- Zn$_{5}$MgSe$_{6}$ [R32]: PBEsol volume 22.8 Å³/atom
- MoNbS$_{4}$ [P2/m]: HSE06+D3(BJ) average DOS within approximately ±0.2 eV of the Fermi level 0.343 states/eV per atom
- ZrS [P4/nmm], -1.5% biaxial strain in the (110) plane: r²SCAN average DOS within approximately ±0.2 eV of the Fermi level 0.633 states/eV per atom, average Fermi velocity 4.902 10⁵ m/s, ΔE vs. the undeformed cell 8.182 meV atom⁻¹, mean in-plane normal stress in the tension-positive convention -4.981 GPa
- cubic perovskite FeBaO$_{3}$: r²SCAN volume 12.2 Å³/atom [experiment: FeBaO3 (R3m): volume 13.08 Å³/atom (293 K, diffraction)]
- Ga$_{5}$CoLa [P4/mmm]: MACE-MPA-0 (machine-learned potential) E$_{form}$ -0.45 eV atom⁻¹
- monoclinic NbFeO$_{4}$ [P2/c], (001)-plane biaxial strain: +1%: r²SCAN lattice constant a 4.706 Å, lattice constant b 5.686 Å, c lattice constant 4.937 Å, density ρ 5.348 g/cm³, mean distance to the closest neighbouring atom 1.923 Å, minimum first-shell distance around Nb 1.886 Å [experiment: NbFeO4 (P2/c): a = 4.649, b = 5.616, c = 4.996 Å (295 K, powder X-ray diffraction, on the paper's own axes)]
- WSc$_{6}$O$_{12}$ [R$\bar{3}$], under uniaxial strain of +2% in the [1$\bar{1}$00] direction: HSE06 c lattice constant 8.702 Å, density ρ 4.924 g/cm³, mean distance to the closest neighbouring atom 2.000 Å, minimum first-shell distance around O 1.905 Å, maximum distance from O to its first-shell neighbors 2.258 Å, average transverse strain -0.621 % [experiment: unstrained WSc6O12 (R-3): a = 9.326, c = 8.826 Å (diffraction)]
- Cs3Na3Bi2 [P3m1]: HSE06 E$_{form}$ -0.40 eV atom⁻¹
- Ga$_{4}$SbAs$_{3}$ [P6$_{3}$mc], fixed Ga$_{4}$SbP$_{3}$ cell: GFN1-xTB (tight binding) compression modulus 75 GPa
- C$_{2}$Cl$_{4}$N$_{3}$P [Cmcm], ε = -3% along [001], all other strain components zero: DD-r²SCANH calculated lowest direct bandgap 6.855 eV
- Pb$_{3}$MoS$_{6}$Se$_{2}$ [C2/m]: r²SCAN volume 26.7 Å³/atom
- Ta2MoO6 [P-31m]: r²SCAN volume 11.8 Å³/atom
- Li$_{3}$PSe$_{4}$ [I$\bar{4}$2m]: LDA E$_{form}$ -0.75 eV atom⁻¹
- SnSrS$_{2}$ [Amm2]: HSE06 calculated bandgap energy 0.68 eV
- FeNiF6 [R-3], at 8 GPa: HSE06 magnetic moment per atom 0.75 μB/atom
- BiSF [P3m1]: r²SCAN+D3(BJ) density ρ 7.162 g/cm³, mean distance to the closest neighbouring atom 2.531 Å, lattice constant a 4.009 Å, c lattice constant 4.331 Å, minimum distance from Bi to any other atom 2.422 Å
- GaAlAg$_{2}$Se$_{4}$ [I$\bar{4}$], ε$_{biax}$ = +1.6% in the (001) plane, all other strains zero: SCAN calculated lowest direct bandgap 1.089 eV
- SnAlAgSc [Pmmm]: OFR2 average DOS within approximately ±0.2 eV of the Fermi level 0.324 states/eV per atom, average Fermi velocity 7.486 10⁵ m/s
- C$_{24}$H$_{10}$F$_{24}$N$_{10}$Rh$_{2}$ [P$\bar{1}$], under 0.5 GPa: HSE06+D3(BJ) (remark: doubtful: the cell isn't fully relaxed) calculated bandgap energy 4.53 eV
- Mn$_{2}$B$_{3}$ [P6$_{3}$/mmc]: PET-OMat-S (machine-learned potential) elastic stiffness coefficient c$_{44}$ 260.8 GPa, Poisson's ratio (Hill) 0.200, v$_{L}$ (polycrystal) 9.899 km s⁻¹, transverse elastic wave velocity in the polycrystal 6.065 km s⁻¹, θ$_{D}$ from the mean sound velocity 996.4 K
- ZnSnSi$_{2}$O$_{6}$ [R3]: r²SCAN+rVV10 E$_{form}$ -2.34 eV atom⁻¹
- Cu$_{4}$Zn$_{2}$Pt [R3m]: r²SCAN average DOS within approximately ±0.2 eV of the Fermi level 0.328 states/eV per atom
- CuN$_{2}$ [R$\bar{3}$m]: r²SCAN+rVV10 volume 8.9 Å³/atom
- PdSr$_{3}$Ba [I4mm]: PBEsol volume 44.8 Å³/atom
- Zr$_{2}$AuAg$_{3}$K$_{4}$S$_{8}$ [C2], under uniaxial strain of +0.8% in the [001] direction: PBEsol ΔE vs. the undeformed cell 0.089 meV atom⁻¹, longitudinal stress in uniaxial tension (+) or compression (−) 0.161 GPa
- Al$_{3}$Cu$_{8}$CoTi$_{4}$ [P4/mmm], under 16 GPa: PBEsol+SOC magnetic moment per atom 0.18 μB/atom
- Sr2ZrPbO6 [I4/m]: LDA calculated lowest direct bandgap 2.364 eV
- BiCa$_{2}$I [R$\bar{3}$m]: MACE-MPA-0 (machine-learned potential) E$_{form}$ -1.20 eV atom⁻¹
- AuCuSr$_{4}$As$_{2}$ [P4/mmm], P4/mmm ordered phase, 100% dissimilar pairs: r²SCAN lattice constant a 5.360 Å, c lattice constant 7.574 Å, density ρ 5.806 g/cm³, mean distance to the closest neighbouring atom 3.280 Å
- SnGeTe$_{3}$ [P$\bar{3}$1m], (0001)-plane biaxial strain: -3%: LDA+SOC average DOS within approximately ±0.2 eV of the Fermi level 0.342 states/eV per atom
- TiV2CrC4 [R3m], on the lattice of ZrV2CrC4: LDA average DOS within approximately ±0.2 eV of the Fermi level 0.618 states/eV per atom, electron spin polarization in an energy window around E$_{F}$ 15.19 %, maximum site-projected spin moment 0.987 μB
- YAl [Cmcm]: AM05 average DOS within approximately ±0.2 eV of the Fermi level 1.173 states/eV per atom, average Fermi velocity 2.707 10⁵ m/s